Computed values

| Compound | Space group | Case | expt. | Theory | Remark | Result |
|---|---|---|---|---|---|---|
| cubic antiperovskite Sr₃SiO | - | - | Sr3SiO (Pnma): volume 25.54 Å³/atom (diffraction) | r²SCAN | - | V/N 25.5 A^3/atom |
| Cd4Hg2STe5 | P3m1 | - | - | r²SCAN | - | unit-cell parameter a 4.570 Å; lattice parameter c 22.34 Å; crystal density 6.252 g cm⁻³; mean distance to the closest neighbouring atom 2.766 Å |
| greenockite (CdS) | - | uniaxial strain ε = +1.5% along [1-100] | - | Stillinger-Weber (force field) | - | E_strained − E_unstrained 1.804 meV per atom; uniaxial tensile stress (negative in compression) 1.549 GPa |
| Mg₄Te₃O | P-43m | - | - | PBEsol | - | heat of formation -1.12 eV atom⁻¹ |
| ordered In₀.₂₅Al₀.₇₅As | P3m1 | - | - | r²SCAN | without LO-TO splitting | maximum zone-center phonon frequency (no LO-TO splitting) 378 cm^-1 |
| BaO₂ | Cmcm | uniaxial strain ε = -1.2% along [010] | - | PBEsol | - | calculated band gap 2.60 eV |
| Mo3Ni2 | C2/m | - | - | PBEsol | - | K0 266 GPa |
| SrAg₄Sb₂ | R-3m | same cell size and shape as Ag₄SrAs₂ | - | MS-B86bl | - | DOS within ~0.2 eV of EF 0.172 states/eV per atom |
| Li4AgCl5 | R3m | -1% uniaxial strain along [1-100] | - | PBEsol | - | E_strained − E_unstrained 0.113 meV per atom; uniaxial tensile stress (negative in compression) -0.168 GPa |
| WC-type RuB | - | - | - | GW (G0W0 from PBE) | - | DOS within ~0.2 eV of EF 0.253 states/eV per atom; average band velocity magnitude at EF 7.185 10⁵ m/s |
| Pb₃Sr₂BaSe₅S | P1 | - | - | HSE06 | - | mean interatomic distance between selenium and its 6 nearest neighbouring atoms 3.141 Å |
| AgCu₅Si | P4/mmm | - | - | r²SCAN | - | crystal density 8.082 g cm⁻³; mean distance to the closest neighbouring atom 2.426 Å; unit-cell parameter a 3.916 Å; lattice parameter c 6.080 Å; average first-shell bond length around the Cu site 2.542 Å |
| V2RhGa | P4/mmm | - | - | MS-PBEl | - | DOS within ~0.2 eV of EF 0.980 states/eV per atom |
| Ba3Lu4O9 | R32 | +2% biaxial strain in the (0001) plane | unstrained Ba3Lu4O9 (R3): band gap 5.64 eV (powder, diffuse reflectance) | r²SCAN+D3(BJ) | - | calculated direct gap Eg,dir 3.497 eV |
| Ca2Si3GeO10 | P-1 | - | - | PBEsol | - | shear sound speed (polycrystalline) 4.166 km s⁻¹; Debye temperature ΘD from the average sound velocity 634.3 K |
| Al | Cmcm | - | Al (Fm-3m): volume 16.41 Å³/atom (diffraction) | optB88-vdW | - | V/N 18.0 A^3/atom |
| AuMnSc₂C | P4/mmm | under 6 GPa | - | HSE06 | not the ground state | softest optical mode frequency at q = 0 (negative if unstable) 89.88 cm^-1 |
| Au2In2BiSb | R3m | - | - | PBEsol | - | V/N 25.2 A^3/atom |
| GaInSSe₂ | Cc | - | - | PBEsol | - | static εr 8.7 |
| Pt₃Ba | R-3m | uniaxial strain ε = -4.5% along [11-20] | - | r²SCAN+SOC | - | V/N 23.9 A^3/atom |
| Rh₂LaB₂C | I4/mmm | - | - | r²SCAN | - | heat of formation -0.69 eV atom⁻¹ |
| ZrCl₄ | I-42m | - | ZrCl4 (P2/c): volume 27.82 Å³/atom (diffraction) | HSE06+D3 | - | V/N 35.1 A^3/atom |
| Y₂ZnO₄ | Fd-3m | - | - | r²SCAN | - | crystal density 5.133 g cm⁻³; mean distance to the closest neighbouring atom 2.141 Å; unit-cell parameter a 9.264 Å; average Zn-site bond length (4 nearest neighbors) 2.089 Å |
| Ru₃W₅ | Cmmm | - | - | optB88-vdW | - | heat of formation 0.08 eV atom⁻¹ |
| Rb2HSeI | P21/m | - | - | PET-OMAD-S+D3(BJ) (machine-learned potential) | doubtful: it relaxed to a cell whose proportions differ from the given one's by over 8%; without LO-TO splitting | maximum zone-center phonon frequency (no LO-TO splitting) 2279 cm^-1 |
| Ba2BiNbO6 | R-3 | +2% biaxial strain in the (0001) plane, other dimensions held | Ba2BiNbO6 (double perovskite, R-3): smallest direct gap 3.24 eV (film, UV-vis transmission and reflection) | HSE06 | - | calculated direct gap Eg,dir 3.273 eV |
| In₃NSb₂ | I-4m2 | - | - | PBEsol | - | heat of formation 0.22 eV atom⁻¹ |
| WC-type TaN | - | ε_biax = -0.75% in the (10-10) plane | - | PBEsol | without LO-TO splitting | maximum zone-center phonon frequency (no LO-TO splitting) 572 cm^-1 |
| GeIn₂Te₄ | R-3m | - | - | r²SCAN+SOC | - | calculated band gap 0.00 eV |
| Pb2AlNbO6 | Fm-3m | +3.6% shear strain between [001] and [110] | - | HSE06 | - | calculated band gap 3.42 eV |
| AgHg2BTe4 | I-4 | - | - | r²SCAN | - | crystal density 7.211 g cm⁻³; mean distance to the closest neighbouring atom 2.499 Å; unit-cell parameter a 6.239 Å; lattice parameter c 12.19 Å; average first-shell bond length around the Te site 2.298 Å |
| MgLaNi2P2 | P-3m1 | - | - | optB88-vdW | doubtful: it includes the strain energy of another functional's geometry | heat of formation -0.89 eV atom⁻¹ |